- neodymium oxyfluoride (NdOF) (space group Pnma): r²SCAN+rVV10 (remark: 4f moments left out) net magnetic moment μ 0.00 μB per atom
- Nb3Sb2Te5 (space group I-43m): DFT (r2SCAN) formation energy per atom -0.46 eV atom⁻¹
- Ag2SiO3 (space group P21/c): DFT (r2SCAN) G 18 GPa, Young modulus 49 GPa
- Na5Al(PO4)2F2 (space group P-3): hybrid DFT (HSE06) computed electronic band gap 6.68 eV
- Mg5RhPb (space group P4/mmm): DFT (r2SCAN) volume per atom 21.0 Å³/atom
- Magnéli phase Ti7O13: r²SCAN+U formation energy per atom -3.27 eV atom⁻¹ [observed: formation enthalpy -6178 kJ/mol, or -3.2016 eV/atom (298 K)]
- NiMn2GaO6 (space group P1), (11-20) surface: DFT (r2SCAN) E_surf 1.39 J m⁻²
- CsPrS2 (space group R-3m): PBEsol, with HSE06's band energies electron momentum relaxation time 13 fs, best-axis electron mobility from a full-matrix-element calculation 50 cm² V⁻¹ s⁻¹, absolute value of the Seebeck coefficient S at n = 10¹⁸ cm⁻³ (n-type, same model) 480 uV/K, electron density-of-states effective mass (HSE06) 1.22 m_e, momentum relaxation time τm for holes 7 fs, hole mobility μh along the tetragonal, trigonal or hexagonal c axis 5 cm² V⁻¹ s⁻¹
- alpha-quartz germanium oxide (space group P3_221): hybrid DFT (HSE06) net magnetic moment μ 0.00 μB per atom
- SrMg2Si2 (space group I4/mmm), (102) surface: DFT (r2SCAN) E_surf 0.84 J m⁻²
- Sc3Si5 (space group P-62m): DFT (r2SCAN) G 78 GPa, Young modulus 187 GPa
- CdZn2Sb3 (space group P2_1/c): DFT (r2SCAN) volume per atom 27.3 Å³/atom
- Si3As4O12 (space group C2): r²SCAN+rVV10 highest value of the Brillouin figure n⁷p²/(ρv) 701.4 10⁻⁹ m² s/kg, pressure derivative of the average refractive index (dn/dP) 22.34 10⁻³ per GPa
- LuNbO3 (space group Ima2), gap: HSE06, wavelength: 589, thickness: 500: an independent-particle absorption spectrum with spin-orbit coupling (r²SCAN, with HSE06's shift) computed blueshift of the optical absorption onset from the electronic band gap, spin–orbit effects included 0.03 eV, refractive index at 589 nm including spin-orbit coupling 2.92, birefringence at 589 nm with SOC 1.187
- Dy6TeO12 (space group P21/c): DFT (r2SCAN) ρ 8.34 g cm⁻³
- SrAg4Au (space group P-6m2), start: r²SCAN: G0W0@r²SCAN hot-electron lifetime at 2 eV (G0W0) 5.9 fs, G₀W₀ IMFP for 2 eV electrons 4.3 nm, G0W0 hole lifetime at 2 eV 8.7 fs, G0W0 hole inelastic mean free path at 2 eV 6.9 nm, G₀W₀ IMFP for 5 eV electrons 1.1 nm
- Ag2AuRhS4 (space group Pbam): hybrid DFT (HSE06) computed electronic band gap 1.43 eV
- Hf3CO4 (space group Cmcm): DFT (r2SCAN) static dielectric constant κ 15.6
- silicon phosphide (SiP) (space group P-3m1): hybrid DFT (HSE06) computed smallest valence-to-conduction band separation at the same k-point 2.98 eV, ρ 2.11 g cm⁻³ [observed: SiP (Cmc21): band gap 1.71 eV, density 2.4 g/cm³ (powder)]
- Na3BiSe3 (space group P2_13): DFT (r2SCAN) G 12 GPa, Young modulus 31 GPa
- Y2NS (space group R-3m): DFT (r2SCAN) net magnetic moment μ 0.00 μB per atom
- La3Bi2Te3 (space group I4/mmm): r²SCAN+rVV10 volume per atom 34.1 Å³/atom
- LiMgB4 (space group P6/mmm): DFT (r2SCAN) formation energy per atom -0.10 eV atom⁻¹
- CdGe8S (space group R3m): DFT (r2SCAN) ρ 5.14 g cm⁻³, energy above the lowest-energy combination of other phases 50 meV per atom, cohesion energy 3.61 eV atom⁻¹
- ScTi4C4O (space group P42/m): DFT (r2SCAN) ρ 4.79 g cm⁻³, energy above the lowest-energy combination of other phases 6 meV per atom, cohesion energy 7.07 eV atom⁻¹, density of states at the Fermi energy 0.18 per eV per atom
- W2SiS6 (space group P-3m1): optB86b-vdW ρ 6.01 g cm⁻³, energy above the lowest-energy combination of other phases 27 meV per atom
- Cs4PbGe3 (space group P-43n): hybrid DFT (HSE06) computed electronic band gap 1.76 eV
- TiRe4N3 (space group P-6m2), gap: HSE06, wavelength: 365, period: 100, width: 30, height: 150: r²SCAN, with independent particles optical constant n of the film at a wavelength of 365 nm 3.94, imaginary part of the film's refractive index at 365 nm 2.51
- BaCdZnP2 (space group P3m1): DFT (r2SCAN) volume per atom 24.1 Å³/atom
- vanadium monoxide (VO) (space group Pmmn), gap: own, wavelength: 589, thickness: 500: r²SCAN+U computed optical absorption edge minus bandgap 0.58 eV, computed EP at the smallest direct gap 0.00 eV, refractive index at a wavelength of 589 nm 2.56, optical anisotropy Δn (589 nm) 0.148
- La4Ti2W7O27 (space group P321): DFT (r2SCAN) net magnetic moment μ 0.00 μB per atom
- NaCaCu2H6 (space group Fm-3m): DFT (r2SCAN) formation energy per atom -0.26 eV atom⁻¹